Computed values

1. LiSO3F [C2/m], -1.5% biaxial strain in the (001) plane: HSE06+D3(BJ) calculated band-gap energy 8.24 eV
2. InAg3 [Pmmm]: HSE06 calculated band-gap energy 0.00 eV
3. K3InBr4 [I4/mmm], +3.6% biaxial strain in the (001) plane, other dimensions held: DSH calculated band-gap energy 4.70 eV
4. Pt2Cu3 [R-3m], (0001) plane strained biaxially by -2.4%: r2SCAN calculated band-gap energy 0.00 eV
5. Sr6Te4SSe [C2/m]: RS-DDH calculated band-gap energy 2.88 eV
6. SnBi2Se2Te2 [R3m], (0001) plane strained biaxially by +0.8%: B3LYP+SOC (remark: doubtful: the k-points may have missed a band edge, or a crossing of bands) calculated band-gap energy 0.29 eV
7. Cu4SnSiS6 [Cm], -3.6% (001) biaxial strain, out-of-plane dimension fixed: HSE06 calculated band-gap energy 1.60 eV [observed: unstrained Cu2Sn0.5Si0.5S3 (alloy, Cc): band gap 1.4 eV]
8. Cs2Na2SeTe [P4mm]: SCAN calculated band-gap energy 2.53 eV